Calculations on GeCSn14 (space group F-43m) with PET-MAD-S 1.6 (machine-learned potential) yield a volume of 31.6 Å^3/atom.
Calculations on TiNbRu₄Al₂ (space group R-3m) with GGA-PBEsol yield a volume of 14.0 Å^3/atom.
Calculations on NiCoAl4 (space group I422) with GGA-PBE yield a volume of 14.1 Å^3/atom.
With GGA-PBEsol, we obtain for Li₂Sr₂CTe (space group Pmn2₁) a volume of 21.8 Å^3/atom.
With MACE-MPA-0 (machine-learned potential), we obtain for Y₂LuScO₆ (space group R3) a volume of 13.7 Å^3/atom.
With MACE-MPA-0+D3(BJ) (machine-learned potential), we obtain for ordered InTe₀.₅Se₀.₅ (space group R3m) a volume of 32.6 Å^3/atom.
Calculations on Pb₂LaNbS₆ (space group Pmm2) with GGA-PBEsol yield a volume of 28.6 Å^3/atom.
With GGA-PBE, we obtain for SnGeSi2O8 (space group P1) a volume of 17.7 Å^3/atom.
With r²SCAN+D3(BJ), we obtain for cadmium(II) telluride a volume of 34.7 Å^3/atom. In the lab, it shows a volume of 34.01 Å³/atom (diffraction).
Calculations on nickel (space group Im-3m) with r²SCAN yield a volume of 10.6 Å^3/atom. Experiment gives Ni (Fm-3m) a volume of 10.94 Å³/atom (293 K, diffraction).
With LDA, we obtain for CdSn₅O₆ (space group Pmm2) a volume of 16.6 Å^3/atom.
Calculations on cobalt tetraboride (space group Pnnm) with GGA-PBEsol yield a volume of 7.1 Å^3/atom.
With MACE-MPA-0 (machine-learned potential), we obtain for In2GaAs3 (space group Cm) a volume of 27.7 Å^3/atom.
With PET-OMat-S (machine-learned potential), we obtain for ZnHgS2 (space group Cm) a volume of 23.3 Å^3/atom.
Calculations on Ta₃Nb₃P₄N₂ (space group C2) with GGA-PBE yield a volume of 14.4 Å^3/atom.
Calculations on HfTaSi₄ (space group P2₁/m) with GGA-PBEsol yield a volume of 15.2 Å^3/atom.
With GFN1-xTB (tight binding), we obtain for Si₇C (space group P-43m) a volume of 18.9 Å^3/atom.
With PET-OMAD-S (machine-learned potential), we obtain for NbO2 (space group C2/m) a volume of 13.3 Å^3/atom. As measured, NbO2 (I41/a) has a volume of 11.59 Å³/atom (diffraction).
With optB88-vdW, we obtain for TiZrSnSiO₈ (space group P-1) a volume of 11.1 Å^3/atom.
With GGA-PBE, we obtain for Ba₂HfZrS₃O₃ (space group Cmmm) a volume of 20.4 Å^3/atom.
Calculations on ordered Ba₀.₇₅Sr₀.₂₅S (space group Pm-3m) with r²SCAN yield a volume of 32.1 Å^3/atom.
With GFN1-xTB (tight binding), we obtain for ordered AlAs₀.₂₅P₀.₇₅ (space group Pm) a volume of 22.8 Å^3/atom.
With GGA-PBEsol, we obtain for ZnCdC₂O₆ (space group R-3) a volume of 10.4 Å^3/atom.
With PET-OMat-S (machine-learned potential), we obtain for HfZr5N8 (space group R-3m) a volume of 13.6 Å^3/atom.
With GGA-PBEsol, we obtain for Ge7C (space group P3m1) a volume of 20.1 Å^3/atom.
With GGA-PBEsol, we obtain for bismuth antimonide (space group R3m) a volume of 32.4 Å^3/atom.
Calculations on ordered Li₃Sb₀.₅As₀.₅ (space group Amm2) with AM05 yield a volume of 17.8 Å^3/atom.
Calculations on Ba₄HfZrSn₂O₁₂ (space group I4/mmm) with GGA-PBE yield a volume of 14.8 Å^3/atom.
Calculations on Cd3ZnS2Te2 (space group Cmm2) with GGA-PBE yield a volume of 29.0 Å^3/atom.
Calculations on indium(II) telluride (space group Fm-3m) with PET-OMat-S (machine-learned potential) yield a volume of 31.1 Å^3/atom. As measured, it has a volume of 29.22 Å³/atom (diffraction).
Calculations on ordered Bi₂Te₀.₅Se₂.₅ (space group R3m) with PBE+D3(BJ) yield a volume of 29.0 Å^3/atom.
With rigid-ion Morse (force field), we obtain for gadolinium scandium oxide (space group Pnma) a volume of 12.7 Å^3/atom. As measured, it has a volume of 12.47 Å³/atom (diffraction).